Computed values

We ran HSE on MgInGa4S8 (F-43m) (-3% axial strain in the [111] direction) and found that its V/N is 19.8 Å^3/atom.
We ran r²SCAN+D3(BJ)-ATM on La6AsP3 (Cm) and found that its V/N is 32.3 Å^3/atom.
When SrAg2InGe (Imm2) is calculated with GGA-PBEsol, the V/N is 22.6 Å^3/atom.
When Y2Co2Te (P-6m2) is calculated with LDA, the V/N is 20.4 Å^3/atom.
When Ca3SeSi3 (Cmmm) is calculated with HISS, the V/N is 32.1 Å^3/atom.
When Pt3TeS5 (Cm) is calculated with rVV10, the V/N is 20.7 Å^3/atom.
We ran WC on SrTeF6 (Fm-3m) and found that its V/N is 22.8 Å^3/atom.
We ran r²SCAN on MgGa2SiN4 (Pmm2) and found that its V/N is 11.1 Å^3/atom.
When Mo2Ru3Ni (P3m1) is calculated with HSE, the V/N is 13.5 Å^3/atom.
When Ga4P3Sb (R3m) is calculated with r²SCAN, the V/N is 22.3 Å^3/atom.
When Be2C3 (Pnnm) is calculated with PET-OMAD-S (machine-learned potential), the V/N is 7.9 Å^3/atom.
We ran LAK on Ba2SrMgO (P4/mmm) and found that its V/N is 34.5 Å^3/atom.
We ran GGA-PBEsol on BaMgCdGe2 (F222) and found that its V/N is 24.1 Å^3/atom.
When KNaSnPbBr6 (R3) is calculated with GGA-PBEsol, the V/N is 34.7 Å^3/atom.
Measurements on CClN (Pmmn) at ambient pressure find a volume of 21.63 Å³/atom (diffraction). When CClN (Pmmn) (at 6 GPa) is calculated with r²SCAN+D3(BJ), the V/N is 14.8 Å^3/atom.
We ran MS1 on BaH4O2BrCl (Cm) and found that its V/N is 23.4 Å^3/atom.
Experiment gives unstrained NiTi (P21/m) a volume of 13.69 Å³/atom (diffraction). We ran LDA on B19′ NiTi (+1% axial strain in the [100] direction) and found that its V/N is 12.9 Å^3/atom.
We ran WC on AuGaSn (F-43m) and found that its V/N is 22.4 Å^3/atom.
When CsRbAuCl (R3m) is calculated with SCAN+rVV10, the V/N is 40.4 Å^3/atom.
When Ga4Te3Se3 (P1) is calculated with GGA-PBEsol, the V/N is 27.7 Å^3/atom.
We ran HSE on Hf2ZrN2 (C2/m) and found that its V/N is 14.0 Å^3/atom.
When AlGeTe2 (R-3m) is calculated with SCAN, the V/N is 25.2 Å^3/atom.
We ran HSE on Cs2NaAsBrCl5 (I4mm) and found that its V/N is 30.8 Å^3/atom.
When Cu2Ag (P-3m1) is calculated with PBEsol+D3, the V/N is 12.8 Å^3/atom.
In experiments on unstrained VS (Pnma), the volume is 14.11 Å³/atom (diffraction). We ran AM05 on MnP-type vanadium monosulfide ((001)-plane biaxial strain: +1%) and found that its V/N is 13.1 Å^3/atom.
We ran r²SCAN+SOC on BaAuSn (P63/mmc) ((11-20)-plane biaxial strain: +0.75%) and found that its V/N is 32.2 Å^3/atom.
We ran HSE on LiAgO2 (C2/c) and found that its V/N is 11.9 Å^3/atom.
When Ca3AgSn2 (P4/mmm) is calculated with HSE, the V/N is 27.4 Å^3/atom.
When K4Sr4AsPBi2 (I4mm) is calculated with HSE, the V/N is 41.5 Å^3/atom.
We ran r²SCAN on LiVCoAl (F-43m) and found that its V/N is 11.7 Å^3/atom.
When MgHg2S3 (P3m1) is calculated with GGA-PBEsol, the V/N is 24.4 Å^3/atom.
When InGaS2 (R3m) (-1% axial strain in the [0001] direction) is calculated with PET-OMat-S+D3(BJ) (machine-learned potential), the V/N is 23.5 Å^3/atom.